Calculated properties

According to PBE, Ti2GaSeS2 [No. 5] (-1.2% strain applied along the [010] axis) has a volume of 17.4 Å^3/atom. According to LDA, scandium orthotantalate (ScTaO4) [No. 115] has a volume of 10.1 Å^3/atom. According to PBEsol, Al2Ru [No. 225] has a volume of 16.4 Å^3/atom. According to r2SCAN, vacancy-ordered double perovskite rubidium hexabromostannate(IV) [No. 225] (-2.25% (001) biaxial strain) has a volume of 33.7 Å^3/atom. At the PET-MAD-S 1.6 (machine-learned potential) level, CuGaSTe [No. 160] shows a volume of 22.9 Å^3/atom. According to LAK, SnC7 [No. 215] has a volume of 8.3 Å^3/atom. According to PBEsol, Au2Ga2SeTe3 [Fmm2] has a volume of 23.4 Å^3/atom. According to SevenNet-0 (machine-learned potential), WO3 [Pm-3m] (+0.75% biaxial strain in the (110) plane) has a volume of 14.5 Å^3/atom. Measurements on unstrained WO3 (P21/c) find a volume of 13.22 Å³/atom (diffraction). According to LDA, Sr3W2O9 [No. 167] has a volume of 12.6 Å^3/atom. At the PBE level, B1 aluminium nitride (-1% (001) biaxial strain) shows a volume of 8.3 Å^3/atom. Experiment gives unstrained AlN (P63mc) a volume of 10.43 Å³/atom (diffraction). According to PBE, CoNi2Si6 [I4/mmm] has a volume of 13.1 Å^3/atom. At the EAM (force field) level, FeCo2Ni4Au [Pmm2] shows a volume of 11.8 Å^3/atom. According to GFN1-xTB (tight binding), NbWMo2Se8 [No. 187] (remark: doubtful: it relaxed to a cell whose proportions differ from the given one's by over 8%) has a volume of 19.0 Å^3/atom. At the PET-OMat-S (machine-learned potential) level, TiO2 [P42/nmc] shows a volume of 10.2 Å^3/atom. When TiO2 (P42/mnm) is measured, the volume is 10.38 Å³/atom (diffraction). According to PBEsol, Sr2HfRuO6 [No. 87] (+2% (100) biaxial strain) has a volume of 13.0 Å^3/atom. At the r2SCAN level, A15 trivanadium silicide (+0.5% (111) biaxial strain) shows a volume of 12.8 Å^3/atom. In the lab, unstrained V3Si (Pm-3n) shows a volume of 13.15 Å³/atom (diffraction). According to PET-OMat-S (machine-learned potential), face-centered cubic gold has a volume of 17.9 Å^3/atom. Experimentally, it has a volume of 16.96 Å³/atom (diffraction). At the PET-MAD-S 1.6 (machine-learned potential) level, zincblende Sn0.5Ge0.5 shows a volume of 29.1 Å^3/atom. At the PET-OMAD-S (machine-learned potential) level, marcasite iron disulphide [No. 58] (+1% (001) biaxial strain) shows a volume of 13.2 Å^3/atom. As measured, unstrained FeS2 (Pnnm) has a volume of 13.61 Å³/atom (diffraction). According to Stillinger-Weber (force field), Cd5ZnS5Se [No. 156] (pressure: 0.5 GPa) has a volume of 24.2 Å^3/atom. According to PET-OMat-S (machine-learned potential), La2Al2I [No. 194] has a volume of 29.7 Å^3/atom. In experiments on La2Al2I (P63/mmc), the volume is 29.14 Å³/atom (diffraction). According to PBE+U, Hg2MnAs2O9 [I4cm] has a volume of 16.3 Å^3/atom. According to LDA, LaNiGa2 [Cmmm] (+2.25% biaxial strain in the (001) plane) has a volume of 19.1 Å^3/atom. According to r2SCAN, ordered CoGe0.25Si0.75 [No. 4] has a volume of 10.9 Å^3/atom. At the PBE level, Lu2Ge2O5 [P-3m1] (at 2 GPa) shows a volume of 14.1 Å^3/atom. At the optB88-vdW level, 2H-WS2 [P63/mmc] shows a volume of 18.4 Å^3/atom. In the lab, WS2 (P63/mmc) shows a volume of 17.68 Å³/atom (diffraction). According to PBEsol, IrSi [P213] has a volume of 13.2 Å^3/atom. Experimentally, IrSi (Pnma) has a volume of 13.99 Å³/atom (diffraction). At the rigid-ion Morse (force field) level, Mg4Zn3O7 [No. 166] (R-3m site ordering, fraction of unlike pairs = 29%) shows a volume of 9.3 Å^3/atom. According to PBE, B2 cobalt monosilicide (+2.4% (111) biaxial strain) has a volume of 11.1 Å^3/atom. At the SevenNet-0 (machine-learned potential) level, NiAgSi4 [No. 123] (-1% (001) biaxial strain) shows a volume of 16.4 Å^3/atom. At the PET-OMAD-S (machine-learned potential) level, Zn2SSe [R-3m] shows a volume of 17.1 Å^3/atom. At the GFN1-xTB (tight binding) level, ordered W0.75Mo0.25Se2 [No. 187] (+0.5% (0001) biaxial strain) shows a volume of 19.2 Å^3/atom.